Simulation summary

compound; space group; case; method; remark; result; observed
MoSeTe; P-6m2; +2.4% biaxial strain in the (0001) plane; DFT (LDA); without LO-TO splitting; top zone-centre optical mode 325 cm^-1; -
Bi₃In₄Sb; Pmma, No. 51; shear strain of +2.25% between the [100] and [001] directions; DFT-PBE; -; computed E_gap 0.0 eV; -
w-BN; P6₃mc, No. 186; +1.5% biaxial strain parallel to (101̄0); DFT-PBEsol; without LO-TO splitting; top zone-centre optical mode 1097 cm^-1; unstrained BN (hexagonal, P63/mmc): highest zone-centre phonon = 1370 cm⁻¹ (Lorentz oscillator parameters from literature infrared data)
HfSe₈TiZr₂; P4̄m2, No. 115; -; PBEsol+U; -; computed E_gap 0.3 eV; -
Ba2ZrTiO6; P4/mmm; at 8 GPa; PET-OMAD-S (machine-learned potential); -; V/N 13 Å³ per atom; -
CN₃Ti₄; C2/m, No. 12; ε_[100] = +1.6%, uniaxial; PET-OMat-S (machine-learned potential); -; V/N 10 Å³ per atom; -
BrClHf₂N₂; -; 2D sheet; r2SCAN+rVV10; -; computed minimum direct band gap 2.816 eV; -
InMnF4; I4/mcm; -; DFT-r2SCAN; -; computed gap between occupied and unoccupied bands at the sampled k-points (may overestimate the band gap, reported as 0 below 0.1 eV) 0.00 eV; -
La₃O₆Y; Pm, No. 6; -0.5% biaxial strain parallel to (001); SCAN; -; computed E_gap 4.2 eV; -
SnSi4Ge5; I-4m2; -3.6% biaxial strain in the (001) plane; DFT-r2SCAN; -; "energy relative to the unstrained structure 29.13 meV/atom; average in-plane normal stress (+ tensile, − compressive) -6.032 GPa"; -
As₂GaIn₂Sb; Imm2, No. 44; -0.75% biaxial strain parallel to (001); DFT-PBE; -; "energy relative to the unstrained structure 0.788 meV/atom; average in-plane normal stress (+ tensile, − compressive) -0.546 GPa"; -
BiGeInSe₄; -; 2D sheet; DFT-PBEsol; doubtful; electron affinity (EA) 5.7 eV; -
Mo₆NiPt; P4/mmm, No. 123; -; SevenNet-0 (machine-learned potential); doubtful: it relaxed to a cell whose proportions differ from the given one's by over 8%; V/N 15 Å³ per atom; -
Mg₃SSeTe; Imm2, No. 44; -; DFT-PBE; -; frequency of the lowest Γ-point optical mode (negative values denote imaginary frequencies) 51.36 cm^-1; -
Mg₂Zn; R32, No. 155; -; BLYP; doubtful: it includes the strain energy of another functional's geometry; E − E(P6̄m2) -3.72 meV/atom; -
MoNbTe₄; P6̄m2, No. 187; +3.6% (0001) biaxial strain, out-of-plane dimension fixed; rev-vdW-DF2; doubtful; energy relative to the unstrained structure 27.86 meV/atom; -
CSn; P6₃/mmc, No. 194; -; DFT-PBE; doubtful: so small a gap may close between the k-points; computed E_gap 0.1 eV; -
InScNiO4; I4mm; -; DFT-PBEsol; -; net spin moment 0.1 Bohr magnetons per atom; -
Hf₄SSe₅Te₂; P3m1, No. 156; -; PBE+D3(BJ); -; V/N 25 Å³ per atom; -
Pd4GeSi; P-6m2; -; PET-OMat-S (machine-learned potential); -; "C11 199.4 GPa; C12 217.9 GPa; C13 120.6 GPa; C33 176.4 GPa; C44 45.11 GPa"; -
Al₂CS; R3m, No. 160; ε_[11̄00] = -1%, uniaxial; DFT-PBE; without LO-TO splitting; top zone-centre optical mode 720 cm^-1; -
BaNCSCl; P21/m; -; DFT-PBEsol; doubtful: it includes the strain energy of another functional's geometry; E_form -1.1 eV atom⁻¹; -
Ba₂CrO₆W; I4/mmm, No. 139; -; PBE+U; -; V/N 14 Å³ per atom; -
alpha-Ge; -; -; DFT (LDA); -; "Voigt–Reuss–Hill shear modulus 48.91 GPa; modulus of elasticity (Hill average) 119.8 GPa; C11 120.9 GPa; C12 48.40 GPa; C44 59.79 GPa; polycrystalline Poisson's ratio ν (Hill average) 0.225"; shear modulus = 54.8 GPa, Young's modulus = 130 GPa, C11 = 128.9 GPa (single crystal, 298 K), C12 = 48.3 GPa (single crystal, 300 K), C44 = 67 GPa (cubic, single crystal, 298 K, adiabatic), Poisson's ratio = 0.28
BiIn; P6₃/mmc, No. 194; -; DFT-PBEsol; -; V/N 30 Å³ per atom; BiIn (P4/nmm): volume = 29.88 Å³/atom (diffraction)
BiGaIn₂Sb₂; Imm2, No. 44; -; MACE-MPA-0 (machine-learned potential); -; E_form -0.1 eV atom⁻¹; -
O₇Sb₂V₂; Imma, No. 74; -; PBE+U; -; highest spin moment of any atom 2.740 Bohr magnetons; -
F₅FeKPt; Imma, No. 74; -; PBE+U; -; net spin moment 0.0 Bohr magnetons per atom; -
GeSi; P6₃/mmc, No. 194; -; DFT-PBE; -; "polycrystalline P-wave velocity 4.849 km/s; transverse wave speed cT in a polycrystalline solid 2.419 km/s; elastic Debye temperature θD 306.4 K"; -
Au2Se2Te; -; sheet; DFT (LDA); doubtful; electron work function 5.0 eV; -
Cu₂InO₄Sc; P3̄m1, No. 164; +1% biaxial strain parallel to (0001); DFT-r2SCAN; -; V/N 13 Å³ per atom; -
AgCl₆Cs₂Sb double perovskite; Fm3̄m, No. 225; +3% (001) biaxial strain, out-of-plane dimension fixed; HSE06@PBE; -; computed E_gap 2.2 eV; -